When Te-site As (AsTe) (6-fold site) in a sheet of Sb2 Se1 Te2 (12.5% As) is calculated with DFT-PBEsol (remark: doubtful), the work function is 5.37 eV. We ran DFT-PBEsol on Ge1 Pd1 Pt2 Si3 Ti1 [Pm] and found that its mass per unit volume is 9.483 g/cm^3, its average nearest-neighbour interatomic distance is 2.454 angstrom, its lattice constant a is 5.580 angstrom, its cell length b is 3.557 angstrom, its c-axis length is 6.188 angstrom and its angle β between the conventional lattice vectors a and c is 90.55 deg. When Te-site Se (SeTe) in chalcopyrite CuGaTe$_2$ (1 in 16) is calculated with DFT-r2SCAN, the lattice constant a is 6.013 angstrom, the c-axis length is 11.94 angstrom, the average bond length at the dopant site (4 nearest neighbors) is 2.469 angstrom and the volumetric strain based on volume per atom is -1.303 %. We ran MACE-MPA-0+D3(BJ) (machine-learned potential) on a sheet of Si3GeC2O4 [C2] (2 layers) and found that its cleavage energy E$_{cl}$ is 0.46 J/m^2. When a (010) slab of Pd1 Pt1 Si2 [Pmc2$_1$] (18.0 Å film) is calculated with PET-OMat-S (machine-learned potential), the γ$_{surf}$ is 1.77 J/m^2. When Mo substituting for Sb (site 3 of 3) in BiSbTe2 [P3m1] (1 in 9) is calculated with DFT-PBE, the largest atomic spin magnetic moment is 2.241 μB. When an atomically thin sheet of S6 Sn2 Zr1 is calculated with DFT-r2SCAN, the lattice constant a is 3.672 angstrom, the cell length b is 19.21 angstrom, the average nearest-neighbour interatomic distance is 2.565 angstrom, the height difference Δz between the highest and lowest atoms is 2.943 angstrom and the average nearest-neighbor distance around S (CN = 3) is 2.578 angstrom. We ran DFT-PBEsol on Nb-site Pb (PbNb) (next to 2 C and 4 N) in C1 Hf2 N3 Nb2 [Pm] (1 in 8) and found that its substitutional energy is 6.71 eV. We ran DFT-r2SCAN on a (11-20) slab of omega-Ti (4.6 Å film) and found that its work function is 3.81 eV. When Ti (P63/mmc) is measured, the work function is 4.33 eV. We ran SevenNet-l3i5 (machine-learned potential) on ordered AlP$_{0.5}$As$_{0.5}$ [P3m1] and found that its V/N is 22.0 A^3/atom. When a (11-20) slab of Co1 Ir1 Ru1 [P3m1] (3.9 Å film) is calculated with DFT (LDA), the work function is 4.88 eV. We ran DFT-PBEsol on the (010) surface of TiMoSi2 [P-6m2] (4.4 Å film) and found that its γ$_{surf}$ is 2.24 J/m^2. We ran PBEsol+U on ordered Hf$_{0.5}$Zr$_{0.5}$O$_2$ [I-4m2] and found that its V/N is 14.1 A^3/atom. When a (010) slab of N2 Sc1 Y1 [C2/m] (6.6 Å film) is calculated with HSEsol, the E$_{vac}$ − E$_{CBM}$ is 1.62 eV. When a (111) slab of Al1 Sc3 [Pm-3m] (12.6 Å film) is calculated with DFT-PBEsol, the work function is 3.81 eV. When an atomically thin sheet of Mo1 S1 Te1 [P6$_3$mc] (2 layers) is calculated with DFT (LDA) (remark: doubtful), the work function is 3.59 eV.